compound & symmetry & system & expt. & theory & remark & result \\
\hline
WS$_2$ & - & 2D sheet, strained +0.75% along both in-plane axes & - & PBEsol & - & average nearest-neighbor distance ⟨d$_{NN}$⟩ 2.404 Å; height difference Δz between the highest and lowest atoms 3.120 Å; min. W–1NN distance 2.404 Å; first-shell W bond distance (max.) 2.404 Å \\
Fe$_2$PtPd & Pmmm & - & - & PBE & doubtful: it includes the strain energy of another functional's geometry & enthalpy of formation -0.13 eV atom⁻¹ \\
SnSi3 & Pmn21 & +5.4% shear strain between [010] and [100] & - & PET-MAD-S 1.6 (machine-learned potential) & - & elastic strain energy 6.567 meV/atom; shear component of the stress tensor 1.695 GPa \\
B1 CaO & - & - & band gap = 7.0 eV & GW (G0W0@PBE) & - & calculated electronic band gap 5.95 eV \\
TiTaNbAl$_9$ & Fmm2 & under +1.5% shear between [001] and [010] & - & WC & - & electronic DOS in a window of about ±0.4 eV centered on the Fermi energy 0.269 states/eV per atom \\
rutile GeO$_2$ & P4$_2$/mnm & biaxially strained by -1% in the (001) plane & unstrained GeO2 (rutile, P42/mnm): band gap = 4.68 eV & GW (G0W0@PBEsol) & - & calculated electronic band gap 3.81 eV \\
ScNbO4 & P-4m2 & - & - & SCAN & - & enthalpy of formation -3.31 eV atom⁻¹ \\
La2VAlO6 & P4/mmm & - & - & PBEsol & - & volume 11.1 A^3/atom \\
NbOS & - & 2D sheet, strained +1.2% along both in-plane axes & - & r²SCAN & doubtful & workfunction 6.16 eV \\
SnSi$_3$O$_8$ & C2/m & - & - & SevenNet-0 (machine-learned potential) & - & volume 9.1 A^3/atom \\
Mn$_4$SnN$_4$ & P-43m & - & - & PBEsol & doubtful & calculated electronic band gap 0.00 eV \\
W$_2$S$_3$Se & P-6m2 & ordered P-6m2 structure with 20% unlike-atom pairs & - & PBE+D3(BJ) & - & enthalpy of formation -0.84 eV atom⁻¹ \\
CrMnO$_4$ & Cmmm & - & - & PBE & - & electronic DOS in a window of about ±0.2 eV centered on the Fermi energy 0.304 states/eV per atom; near-E$_F$ spin polarization -77.90 %; largest atomic spin magnetic moment 2.206 Bohr magnetons \\
Ag$_2$ReMoO$_6$ & R-3 & - & - & PBE & - & ρ 8.293 g/cm³; average nearest-neighbor distance ⟨d$_{NN}$⟩ 2.078 Å; unit-cell parameter a 5.510 Å; c-axis length 13.57 Å; mean bond length between the Ag site and its 3 nearest neighbours 2.599 Å \\
HfTiZr$_2$S$_8$ & C222 & biaxially strained by +1.5% in the (100) plane & - & PBE & - & first-shell Hf bond distance (max.) 2.563 Å; strain perpendicular to the (100) plane -1.269 % \\
rock salt VN & Fm-3m & - & - & r²SCAN & - & electronic DOS in a window of about ±0.2 eV centered on the Fermi energy 0.816 states/eV per atom; average electron speed at the Fermi level 4.517 10⁵ m/s \\
Mo4S3Se2Te3 & Pm & - & - & PBE+D3(BJ) & - & m$_e$* 0.55 m₀ \\
Ge$_3$Si$_3$N$_8$ & P-6 & - & - & HSE06 & - & calculated electronic band gap 4.68 eV \\
SnSTe & R3m & using the MoSTe cell parameters & - & PBE+D3(BJ) & - & DOS at the Fermi level 0.484 states/eV per atom; average electron speed at the Fermi level 9.338 10⁵ m/s \\
CoNiSi4 & C2/m & -3% biaxial strain in the (010) plane & - & LDA & - & volume 11.9 A^3/atom \\
SrZrO$_3$ & P4mm & - & SrZrO3 (Pnma): volume = 13.79 Å³/atom (diffraction) & MACE-MPA-0 (machine-learned potential) & - & volume 14.9 A^3/atom \\
Ag$_2$HgSiTe$_4$ & I-42m & - & - & LDA & - & enthalpy of formation 0.04 eV atom⁻¹ \\
wurtzite LiF & P63mc & +2% biaxial strain in the (11-20) plane & - & CHGNet 0.3.0 (machine-learned potential) & - & elastic strain energy 1.228 meV/atom; average in-plane normal stress (+ tensile, − compressive) 0.982 GPa \\
GeSiO$_4$ & P2$_1$2$_1$2 & - & - & PBE & - & first-shell Si bond distance (max.) 1.846 Å \\